DFT-r2SCAN run on (010) YPt₂In surface [P2₁/m, monoclinic], 4.4 Å thick layer finished: work function = 3.8 eV
DFT-HSE06 run on In₃Ga₂AlAs₆ [Pm, monoclinic], neutral native gallium interstitial, 24-site supercell, all Δμ = 0 relative to the elemental phases (remark: doubtful: it includes the strain energy of another functional's geometry) finished: formation energy = 2.8 eV
DFT-r2SCAN run on Mg₂SeI₂, sulfur substituting for selenium in a sheet, site fraction 1/7 finished: ionization potential = 6.5 eV
PET-OMat-S+D3(BJ) (machine-learned potential) run on Li2CdSiO4 [Pmn21], Sb substituting for Si, 1 in 4 finished: substitution energy = 6.2 eV
DFT-PBEsol run on Rh₃Co [P6₃/mmc, hexagonal] (remark: doubtful: two programs disagree under PBEsol) finished: density of states within about 0.4 eV of the Fermi level = 1.335 states/eV per atom
PBEsol+D3(BJ) run on Na₆LaLuAs₄ [C2/m, monoclinic] (remark: doubtful: it includes the strain energy of another functional's geometry) finished: formation energy = -0.7 eV/atom
HSE06+D3 run on ordered InTe₀.₅S₀.₅ [R3m, rhombohedral], two-dimensional crystal, 2L finished: cleavage energy = 0.2 J/m2
DFT-PBEsol run on BaMgS₂ [Pnma, orthorhombic] finished: formation energy = -1.8 eV/atom
MACE-MPA-0+D3(BJ) (machine-learned potential) run on Li2TeO4 [P4122] finished: volume = 11 Å³/atom [measured: volume 10.82 Å³/atom (diffraction)]
DFT-PBEsol run on (112̄0) BaRh₂In surface [R3̄m, rhombohedral], 9.2 Å thick layer finished: surface energy = 1.1 J/m2
DFT-HSE06 run on (112̄0) BaReF₆ surface [R3̄m, rhombohedral], 3.7 Å thick layer finished: theoretical band gap = 3.9 eV
DFT-HSE06 run on (010) MgCd₂SSe₂ surface [Imm2, orthorhombic], 12.6 Å thick layer finished: ionization potential = 6.6 eV
r²SCAN+D3(BJ) run on NbS2H [R3m] finished: volume = 15 Å³/atom
HISS run on (101) Sc₃Pt₂In surface [P4/mmm, tetragonal], 6.3 Å thick layer finished: theoretical band gap = 0.0 eV
DFT-PBEsol run on (112̄0) PtNi₆ surface [R3̄m, rhombohedral], 5.1 Å thick layer finished: magnetic moment = 0.6 μB/atom
DFT-HSE06 run on ScSbTe [I4/mmm, tetragonal], neutral vacant antimony site, 30-site supercell, all Δμ = 0 relative to the elemental phases (remark: doubtful: it includes the strain energy of another functional's geometry) finished: formation energy = -0.3 eV
DFT-PBEsol run on (112̄0) SrHfP₂ surface [R3m, rhombohedral], 5.7 Å thick layer finished: surface energy = 1.2 J/m2
DFT-PBEsol run on CuH₃NCl [I2₁3, cubic], neutral vacant chlorine site, 48-site supercell, all Δμ = 0 relative to the elemental phases finished: formation energy = 3.9 eV
DFT-HSE06 run on (010) InAlTe₃ surface [P2₁/c, monoclinic], 12.2 Å thick layer finished: theoretical band gap = 1.6 eV
SCAN run on ordered BiSbSTe₀.₅Se₁.₅ [Cm, monoclinic] (remark: doubtful: it includes the strain energy of another functional's geometry) finished: energy of mixing from BiSbSTe2 and BiSbSSe2 in the Cm structure = 18.76 meV/atom
DFT (LDA) run on (110) Au₅Ag₄Al surface [P4/mmm, tetragonal], 8.3 Å thick layer (remark: doubtful) finished: density of states within about 0.2 eV of the Fermi level = 0.255 states/eV per atom
r²SCAN50 run on Bi₃SbSeTe₅ [Cm, monoclinic], neutral vacant bismuth site (site 2 of 3), simulation box of 30 atoms (remark: doubtful: the run may have ended in a false, metastable or unconverged electronic or spin state) finished: theoretical widest gap near the Fermi level = 0.372 eV, theoretical gap between filled and empty levels = 0.000 eV, net spin moment of the cell = 0.500 μB, largest spin moment on one atom = 0.590 μB
DFT (LDA) run on HgAsP [R3m], (11-20) surface, 20.3 Å film (remark: doubtful: it includes the strain energy of another functional's geometry) finished: surface energy = 0.6 J/m2
DFT-r2SCAN run on ScZnRhO₄ [Imma, orthorhombic], neutral zinc-on-scandium antisite, simulation box of 28 atoms finished: mean outward shift of the defect site's first shell of neighbours = 0.002 Å, largest shift of a host atom = 0.067 Å
r²SCAN+D3(BJ)-ATM run on (010) SrMgAgAl₂ surface [Imm2, orthorhombic], 9.0 Å thick layer finished: theoretical band gap = 0.0 eV
DFT-r2SCAN run on ordered Hf₀.₅Ti₂.₅Rh₄In [P2/m, monoclinic] finished: formation energy = -0.8 eV/atom
rev-vdW-DF2 run on CaPd₂InGa, (100) slab, thickness: approx. 9 Å, indexing: ordered cell, substitution: Al for outermost Ga finished: work function = 4.0 eV
DFT-r2SCAN run on ordered Mg₀.₄Cd₀.₄Hg₀.₂S [P1, triclinic] finished: lattice constant a = 4.110 Å, lattice constant b = 5.778 Å, lattice constant c = 10.85 Å
DFT-PBEsol run on (112̄0) ordered HfAs₀.₅P₀.₅ surface [P6₃/mmc, hexagonal], 5.5 Å thick layer finished: surface energy = 1.9 J/m2
DFT-PBEsol run on CuZn₁₅ [P6̄m2, hexagonal] finished: density of states within about 0.4 eV of the Fermi level = 0.207 states/eV per atom
DFT-HSE06 run on Sc₃AsTe₃ [P2₁/m, monoclinic], selenium substituting for arsenic, site fraction 1/4 finished: substitution energy = -0.6 eV
PBEsol+SOC run on (100) TiMn₂Ga₅ surface [I4/mmm, tetragonal], 3.8 Å thick layer finished: magnetic moment = 0.8 μB/atom